Simulation summary

- cubic caesium lead bromide, uniaxial [111] strain of -2.4%, laterally clamped: PBEsol (remark: without LO-TO splitting) highest zone-center phonon 104 cm-1
- Cs2LiSbI6 in Fm-3m: r²SCAN formation energy -1.3 eV/atom
- AlHf3C2 MAX phase: r²SCAN density of states within about 0.4 eV of the Fermi level 0.224 states/eV per atom
- AlB3N3As in P3m1, pressure: 1 GPa: GFN1-xTB (tight binding) computed band gap 0.0 eV
- LuAuSn in P63mc, at 4.5 GPa: MACE-MPA-0 (machine-learned potential) volume 22 Å³/atom [experiment: LuAuSn (F-43m) at ambient pressure: volume = 23.58 Å³/atom (diffraction)]
- Sn2SeTe3 in P3m1, at the lattice parameters of Mo2SeTe3: rev-vdW-DF2 mean distance to the nearest neighbour 2.956 Å, mean distance from the Sn site to its 6 nearest neighbours 2.990 Å
- Pd2Pt2GeSi3 in Pm: PBEsol volume 15 Å³/atom
- NiSi2 in Fm-3m, +2.4% uniaxial strain along [001], other dimensions held: MACE-MPA-0 (machine-learned potential) lowest optical phonon at the zone centre (negative if imaginary) 244.8 cm⁻¹
- SnInTe2 in P4/mmm, (001) in-plane biaxial strain of -1%: PBEsol volume 30 Å³/atom
- HgCdSSe in R3m, uniaxial [0001] strain of -1.5%, laterally clamped: MACE-MPA-0 (machine-learned potential) (remark: without LO-TO splitting) highest zone-center phonon 244 cm-1
- Hg2AsCl in R3m: PBEsol density of states within about 0.2 eV of the Fermi level 0.168 states/eV per atom
- diindium trisulfide (In2S3), two-dimensional crystal: PBEsol hole mass (harmonic mean over directions) 0.515 m_e